Computed values

formula; symmetry; system; method; remark; result; lab value
ordered Mg0.5Zn1.5PbTe3; P3m1; same cell size and shape as MgHg2Zn3Te6; GW (G₀W₀@r2SCAN); -; calculated Eg 1.2 eV; -
Ti2MoPd; P4/mmm; -; DFT-PBEsol; -; ΔHf -0.4 eV/atom; -
Pd6S; R-3m; -; DFT-r2SCAN; -; "589 nm reflectivity 62.70 %; refractive index n (λ = 589 nm) 2.445; optical constant k at λ = 589 nm 3.788; refractive index n (λ = 193 nm) 1.379; optical constant k at λ = 193 nm 1.744"; -
ordered Mg0.25Zn0.5Hg0.25Se; Fmm2; -; DFT-r2SCAN; -; energy relative to the ordered I-4 structure 6.716 meV atom⁻¹; -
cesium sodium scandium chloride double perovskite; Fm-3m; under biaxial strain of +2% in the (001) plane; rSCAN; doubtful: the result may have an error that comes from the set-up or the analysis; electron band mass 3.60 m_e; -
Zr2PtS6; P-31m; under biaxial strain of +2% in the (0001) plane; M06-2X; -; calculated Eg 4.3 eV; -
CoCrRhSe4; Cm; same cell size and shape as CoTiRhSe4; DFT-PBEsol; -; net spin moment 0.4 μB/atom; -
A15 Ti3Ir; Pm-3n; -1% uniaxial strain along [001]; DFT-HSE06; -; calculated Eg 0.0 eV; unstrained Ti3Ir (Pm-3n): band gap 0 eV (a metal, no gap)
silver hexachlororhenate (Ag2ReCl6); Fm-3m; -; GW (G₀W₀@r2SCAN); -; calculated Eg 2.0 eV; -
rock-salt calcium oxide; Fm-3m; -; PBE0; -; calculated Eg 6.0 eV; band gap 6.9 eV (rocksalt)
ilmenite nickel titanate; -; -; DFT-r2SCAN; not the ground state; ΔHf -2.5 eV/atom; formation enthalpy -1202 kJ/mol (298 K, Kubaschewski's thermochemical tables)
Y3Sc2SiTe5; C2/m; under biaxial strain of +0.8% in the (010) plane; DFT-HSE06; -; atomic volume 30 Å³ per atom; -
NiPt3Si8; Pm-3m; -; DFT-r2SCAN; -; calculated Eg 0.0 eV; -
chalcopyrite copper aluminum disulfide; -; applied [100]–[001] shear of +4.5%; DFT-PBEsol; -; calculated Eg 1.7 eV; unstrained CuAlS2 (I-42d): band gap 3.5 eV (optical absorption and thermoreflectance)
YSc2In3N6; Cm; -; DFT-PBEsol; -; electron band mass 0.15 m_e; -
Pb5HgSe6; C2/m; -; GFN1-xTB (tight binding); -; atomic volume 25 Å³ per atom; -
ordered MnSi0.5Ge0.5; P21; -; AM05; -; "electronic density of states near the Fermi level (within about 0.2 eV) 0.755 states/eV per atom; spin polarization around the Fermi energy -32.74 %; max. atomic spin moment ms 1.077 Bohr magnetons"; -
TlCuSe; P4/nmm; -; optB88-vdW; "doubtful: it relaxed to a cell whose proportions differ from the given one's by over 8%; without LO-TO splitting"; highest phonon wavenumber at q = 0 (without LO–TO splitting) 148 cm⁻¹; -
Rb5CuBiAs; R3m; -; DFT-r2SCAN; -; electron band mass 0.19 m_e; -
ordered Mg0.5Cd0.5B2; Cm; -; r2SCAN-L; -; electronic density of states near the Fermi level (within about 0.4 eV) 0.215 states/eV per atom; -
Pd2Au2In3Sn; Pmm2; -; DFT-PBEsol; -; atomic volume 19 Å³ per atom; -
Mg3Cd3Se4Te2; P3m1; -; DFT-HSE06; -; ΔHf -1.0 eV/atom; -
ordered AlP0.75Sb0.25; P-4m2; same cell size and shape as Al4As3Sb; DFT-r2SCAN; doubtful; hole effective mass (harmonic mean over directions) 0.372 m_e; -
BiAsOS2; P4/nmm; same cell size and shape as BiSbOS2; HSE06+D3(BJ); -; calculated smallest valence-to-conduction band gap at the same k-point 0.991 eV; -